Crystal & Symmetry & Case & Theory & Remark & Result & experiment \\
\hline
orthorhombic Ta$_2$VC$_3$(001) surface & Immm, #71 & 14.0 Å slab & MACE-MPA-0 (machine-learned potential) & - & surface energy 2.72 J/m² & - \\
monoclinic In$_3$GaTeSe$_3$ & Cm, #8 & - & SevenNet-0+D3(BJ) (machine-learned potential) & without LO-TO splitting & highest zone-center phonon 240 cm⁻¹ & - \\
fcc gold(001) surface & - & 22.4 Å slab & LDA (VWN) & doubtful: it includes the strain energy of another functional's geometry & surface energy 1.40 J/m² & Au (fcc, Fm-3m): mean surface energy = 1.4 J/m² \\
NbZn$_3$ & - & (111) thin film, thickness ~9 Å, Ir replacing the outermost Zn atoms & DFT-PBEsol & - & calculated band gap 0.00 eV & - \\
orthorhombic NbTa(100) surface & Cmmm, #65 & 4.9 Å slab & DFT-PBE & - & density of states within about 0.2 eV of the Fermi level 0.857 states/eV per atom & - \\
cubic Cu$_2$O (cuprous oxide) & Pn$\bar{3}$m, #224 & (111) facet, 4.9 Å slab & PET-OMAD-S+D3(BJ) (machine-learned potential) & - & surface energy 1.27 J/m² & - \\
monoclinic Li$_2$LuBiS$_4$(010) surface & C2/m, #12 & 5.8 Å slab & DFT-PBEsol & - & calculated smallest direct gap 0.650 eV & - \\
VCl3 & R-3 & - & DFT (LDA) & - & density of states within about 0.2 eV of the Fermi level 0.979 states/eV per atom; spin polarisation near the Fermi level 100 %; largest spin moment on one atom 1.777 μB & - \\
NaCO2 & P21/c & - & DFT-r2SCAN & - & shortest distance between two atoms 1.260 Å & - \\
orthorhombic MoP$_2$ (molybdenum diphosphide) & Cmc2$_1$, #36 & (010) facet, 16.7 Å slab & DFT-PBE & doubtful: it includes the strain energy of another functional's geometry & surface energy 1.31 J/m² & - \\
Ti3O5 & Cmcm & - & DFT-PBEsol & - & lattice constant a 3.761 Å; lattice constant b 9.756 Å; lattice constant c 9.917 Å; density 4.081 g/cm³; mean distance to the nearest neighbour 1.924 Å; shortest distance between two atoms 1.897 Å & a = 3.747, b = 9.465, c = 9.715 Å (diffraction, on the paper's own axes); Ti3O5 (β): density = 4.29 g/cm³ \\
orthorhombic Si$_6$C$_5$Ge & Pmm2, #25 & neutral interstitial Ge (Ge$_\text{i}$), 48-atom supercell, elemental reference states & DFT-r2SCAN & - & formation energy 5.86 eV & - \\
NiFe & - & (001) thin film, film thickness ~9 Å, {110}-oriented with respect to the parent cubic axes & DFT-r2SCAN & - & work function 4.12 eV & - \\
hexagonal TiS$_2$ (titanium disulfide) & P6$_3$/mmc, #194 & - & PBE+D3(BJ) & doubtful & density of states within about 0.2 eV of the Fermi level 0.290 states/eV per atom & - \\
orthorhombic PtCu$_4$(001) surface & Immm, #71 & 13.2 Å slab & DFT-PBE & - & mean distance to the nearest neighbour 2.544 Å; distance between the film's outermost nuclei 11.74 Å; shortest distance between two atoms 2.528 Å & - \\
cubic K$_4$SeS$_4$ & P$\bar{4}$3m, #215 & - & MACE-MPA-0 (machine-learned potential) & - & formation energy -0.68 eV per atom & - \\
stannite-type CZTSe & - & substitutional Ge on the Sn site (Ge$_\text{Sn}$), 1 in every 4 substituted & vdW-DF-cx & doubtful: it includes the strain energy of another functional's geometry & substitution energy 0.26 eV & - \\
monoclinic Sr$_2$CN$_2$Cl$_2$(100) surface & C2/m, #12 & 14.3 Å slab & HSE06@PBE & - & calculated smallest direct gap 4.482 eV & - \\
tetragonal CuSnO$_2$ & P4mm, #99 & two-dimensional structure, thickness of 3 layers & PBE+D3 & doubtful & density of states within about 0.2 eV of the Fermi level 0.351 states/eV per atom & - \\
ScCl$_3$ (scandium chloride) & - & substitutional Te on the Cl site (Te$_\text{Cl}$) in a sheet, 1 in every 24 substituted & DFT-PBE & doubtful & electron affinity 5.81 eV & - \\
rhombohedral Zr$_3$TaC$_4$ & R$\bar{3}$m, #166 & - & DFT-PBEsol & - & density of states within about 0.4 eV of the Fermi level 0.231 states/eV per atom & - \\
HfSTe & P3m1 & sheet, 1 layer & DFT-PBE & - & work function 4.80 eV & - \\
orthorhombic PdNiGeSi(100) surface & Pmn2$_1$, #31 & 10.3 Å slab & DFT-PBE & - & work function 4.57 eV & - \\
β-Ge3N4 & P63/m & neutral Ge vacancy, 28-atom cell & DFT-PBEsol & doubtful & largest spin moment on one atom 0.359 μB & - \\
dolomite-type BaB$_2$TiO$_6$ & - & neutral vacant B site (Va$_\text{B}$), 30-atom simulation cell & DFT-r2SCAN & - & net spin moment of the cell 3 μB; largest spin moment on one atom 0.702 μB & - \\
hexagonal CsTaTe₃ & P6₃/mmc & - & DFT-r2SCAN & - & density of states within about 0.2 eV of the Fermi level 0.384 states/eV per atom & - \\
orthorhombic InGaS$_2$ & Pmn2$_1$, #31 & - & DFT-PBEsol & - & electron effective mass 0.29 electron masses & - \\
monoclinic Sc$_2$TiSiO$_7$ & Cm, #8 & neutral vacant O site (Va$_\text{O}$) (site 4 of 5), 33-atom supercell, elemental reference states & SevenNet-0 (machine-learned potential) & - & formation energy 6.57 eV & - \\
ε-Ti2N & P42/mnm & neutral N interstitial, 24-atom cell, Ti-rich & DFT (LDA) & doubtful: it includes the strain energy of another functional's geometry & formation energy 2.63 eV & - \\
hexagonal CaMgCuS$_3$ & P$\bar{6}$2m, #189 & - & DFT-PBE & - & volume 21.1 Å³ per atom & - \\
cubic DyNiSb & F$\bar{4}$3m, #216 & - & PW91 & - & magnetic moment 1.69 μB per atom & - \\
SnSb (tin antimonide) & - & (001) thin film, thickness ~9 Å, Ge replacing the outermost Sn atoms & DFT-PBEsol & - & calculated band gap 0.00 eV & - \\